Calculated properties

G₀W₀@PBE run on Ba2YGaTe5 (Cmc21), on the r2SCAN+rVV10 structure finished: calculated E_g (direct) = 1.25 eV; vs measured: band gap 1.08 eV (powder, diffuse reflectance)
r²SCAN0 run on cubic perovskite thallium manganese chloride (#221) finished: calculated E_g (direct) = 6.26 eV
PBE0 run on lithium oxide (Li2O) (#225), on the r2SCAN structure finished: calculated E_g (direct) = 7.89 eV
LC-ωPBE run on cubic rubidium hexabromostannate, on the r2SCAN+rVV10 structure finished: calculated E_g (direct) = 7.18 eV
revPBE run on M-type hexaferrite BaFe12O19 finished: calculated E_g (direct) = 0.45 eV
QSGW with the vertex run on cubic BAs (F-43m), on the r2SCAN structure finished: calculated E_g (direct) = 4.37 eV; vs measured: smallest direct gap 4.12 eV (zinc blende, 300 K, spectroscopic ellipsometry)
DFT-HSE06 run on BaV6O11 (barium vanadium oxide) (#194) finished: calculated E_g (direct) = 1.74 eV
DFT-HSE06 run on Li3NiCoMnO6 (#5) finished: calculated E_g (direct) = 3.56 eV
PBE+D3 run on defect chalcopyrite zinc gallium selenide (#82) finished: calculated E_g (direct) = 1.51 eV; vs measured: band gap 2.2 eV (defect chalcopyrite, 298 K, approximate)
optB86b-vdW run on delafossite LaCuO2 (#166) finished: calculated E_g (direct) = 2.53 eV
HSE06+D3 run on potassium trimolybdate (K2Mo3O10) (#15) finished: calculated E_g (direct) = 4.97 eV
r²SCANh run on (NH4)6Sb4(SO4)3F12 (P3) finished: calculated E_g (direct) = 5.36 eV
PBE0 run on NaGe3P3 (#26), on the r2SCAN structure finished: calculated E_g (direct) = 2.71 eV
B3LYP run on tetragonal platinum(II) sulfide finished: calculated E_g (direct) = 1.91 eV; vs measured: band gap 0.64 eV (tetragonal, B17, polycrystal, thermal gap, p-type)
DD-RSH-CAM with spin-orbit coupling run on Ba2YInSe5 (Cmc21), on the r2SCAN+rVV10 structure finished: calculated E_g (direct) = 2.38 eV; vs measured: band gap 2.31 eV (powder, diffuse reflectance)
r²SCANh run on α-cadmium phosphide (#137) finished: calculated E_g (direct) = 0.84 eV; vs measured: band gap 0.5 eV (bulk)